{"compound": "SrSn₂", "space_group": "P-3m1, No. 164", "method": "r2SCAN meta-GGA", "remark": "without LO-TO splitting", "top optical phonon [cm⁻¹]": 161}
{"compound": "HfTiP", "space_group": "P-62m, No. 189", "method": "revTPSS", "volume [Å³ per atom]": 16}
{"compound": "Li2TlPO4", "space_group": "I-42m", "method": "AFQMC", "cohesive energy [eV/atom]": 4.687}
{"compound": "WRu3Al2", "space_group": "P4/mmm", "system": "+2% biaxial strain in the (100) plane", "method": "HISS", "lowest optical phonon at the zone centre (negative if imaginary) [cm⁻¹]": 109.7}
{"compound": "Mg3VO4", "space_group": "P2/c", "system": "-2.4% biaxial strain in the (100) plane", "method": "DFT (PBEsol)", "largest spin moment on one atom [μB]": 1.902, "mean in-plane stress, positive in tension [GPa]": -9.030}
{"compound": "ScAl3N4", "space_group": "Amm2", "system": "at 10 GPa", "method": "DFT (PBEsol)", "lowest optical phonon at the zone centre (negative if imaginary) [cm⁻¹]": 165.2, "mean lattice thermal conductivity at 300 K [W/(m K)]": 85.25, "mean lattice thermal conductivity at 300 K with a single isotope of each element [W/(m K)]": 85.32}
{"compound": "SrPt₃Si₂", "space_group": "P6/mmm, No. 191", "method": "DFT (PBEsol)", "bulk modulus [GPa]": 148}
{"compound": "Cu₂GeS₃", "space_group": "Imm2, No. 44", "system": "uniaxially strained by -0.75% along [010]", "method": "vdW-DF-cx", "density of states within about 0.2 eV of the Fermi level [states/eV per atom]": 0.088, "energy relative to the unstrained cell [meV/atom]": 0.282, "uniaxial stress, positive in tension [GPa]": -0.636}
{"compound": "zinc-blende BeS", "space_group": "F-43m, No. 216", "method": "vdW-DF3-opt2", "volume [Å³ per atom]": 14}
{"compound": "CaH2", "space_group": "Fm-3m", "method": "DFT (PBEsol)", "shear modulus (Hill average) [GPa]": 32.65, "Young's modulus (Hill average) [GPa]": 79.35, "elastic constant C11 [GPa]": 94.97, "elastic constant C12 [GPa]": 22.10, "elastic constant C44 [GPa]": 30.35, "highest zone-centre vibration of the computed cell [cm⁻¹]": 1084}
{"compound": "Zn₃Pb₃Se₅Te", "space_group": "P3m1, No. 156", "method": "evGW@r2SCAN", "calculated smallest direct gap [eV]": 1.678}
{"compound": "Pb4CGe3", "space_group": "P3m1", "method": "PET-OMAD-S (machine-learned potential)", "volume [Å³ per atom]": 26}
{"compound": "hexagonal C40 TiSi₂", "method": "rSCAN", "density of states within about 0.2 eV of the Fermi level [states/eV per atom]": 0.387}
{"compound": "TiV₂Co₆Sn₃", "space_group": "Immm, No. 71", "system": "external pressure of 8 GPa", "method": "r2SCAN meta-GGA", "remark": "without LO-TO splitting", "top optical phonon [cm⁻¹]": 294}
{"compound": "TaRuAs", "space_group": "F-43m, No. 216", "method": "PET-OMat-S (machine-learned potential)", "lowest optical phonon at the zone centre (negative if imaginary) [cm⁻¹]": 163.4}
{"compound": "Ti₅NbAl₂C₄", "space_group": "P3m1, No. 156", "method": "SevenNet-l3i5 (machine-learned potential)", "elastic constant C44 [GPa]": 73.63, "Poisson's ratio (Hill average)": 0.278, "longitudinal speed of sound in a polycrystal [km/s]": 7.818, "transverse speed of sound in a polycrystal [km/s]": 4.336, "elastic Debye temperature [K]": 612.7}
{"compound": "Y₄O₄I₃Br", "space_group": "Cm, No. 8", "method": "r2SCAN+D3(BJ)", "mean distance from the Y site to its 4 nearest neighbours [Å]": 2.243}
{"compound": "BaPbNb₂O₆", "space_group": "Fm-3m, No. 225", "system": "external pressure of 7.5 GPa", "method": "HSE06 hybrid DFT", "density of states within about 0.2 eV of the Fermi level [states/eV per atom]": 0.261}
{"compound": "NaIn₂GaBr₄", "space_group": "P2/m, No. 10", "method": "DFT (PBEsol)", "mean electron mass [electron masses]": 0.26}
{"compound": "SrCaLa₂Rh", "space_group": "P4/mmm, No. 123", "method": "MACE-MPA-0 (machine-learned potential)", "elastic constant C44 [GPa]": 11.38, "Poisson's ratio (Hill average)": 0.313, "longitudinal speed of sound in a polycrystal [km/s]": 3.454, "transverse speed of sound in a polycrystal [km/s]": 1.802, "elastic Debye temperature [K]": 178.4}
{"compound": "Ga₄AlP₄As", "space_group": "I-4m2, No. 119", "method": "HISS+SOC", "calculated band gap [eV]": 2.3}
{"compound": "FrNa₂AsO₄", "space_group": "I-42m, No. 121", "method": "DFT (PBEsol)", "energy of formation [eV per atom]": -1.7}
{"compound": "CsPSO2", "space_group": "Immm", "method": "r2SCAN meta-GGA", "volume [Å³ per atom]": 25, "observed": "CsPSO2 (P21/c): volume 23.69 Å³/atom (diffraction)"}
{"compound": "MoVS2Se2", "space_group": "P3m1", "system": "at 1 GPa", "method": "HSE12s", "calculated band gap [eV]": 0.0}